Calculated properties

Mn3O4 (I41/amd) / AM05 / lattice constant a 5.692 Å / lattice parameter c 9.356 Å; vs measured: a = 8.14 Å (α, hausmannite, tetragonal, large F-centred cell, approximate, X-ray diffraction)
Ru2TiGe (Fm-3m) / revTPSS / lattice constant a 6.019 Å; vs measured: a = 6.034 Å (polycrystal, 300 K, powder X-ray diffraction)
Ga2 S5 Sn2 (No. 33) / r²SCAN+D3 / lattice constant a 12.416 Å / b lattice parameter 6.254 Å / lattice parameter c 10.869 Å; vs measured: a = 12.41, b = 6.22, c = 10.88 Å (diffraction, on the paper's own axes)
frankdicksonite (BaF2) / HSEsol / lattice constant a 6.127 Å; vs measured: a = 6.18 Å (CaF2 type (C1))
Br4 Ti1 (No. 205) / LAK / lattice constant a 11.194 Å; vs measured: a = 11.25 Å (cubic, SnI4 type)
KBO2 (R-3c) / r²SCANh / lattice constant a 12.733 Å / lattice parameter c 7.239 Å; vs measured: a = 12.77, c = 7.35 Å
1T-TiSe2 / PBE+D3 / lattice constant a 3.481 Å / lattice parameter c 5.870 Å; vs measured: a = 3.548, c = 5.998 Å (CdI2 type)
AgCd2GaS4 (Pmn21) / OFR2 / lattice constant a 8.114 Å / b lattice parameter 6.885 Å / lattice parameter c 6.594 Å; vs measured: a = 8.139, b = 6.939, c = 6.601 Å (on the paper's own axes)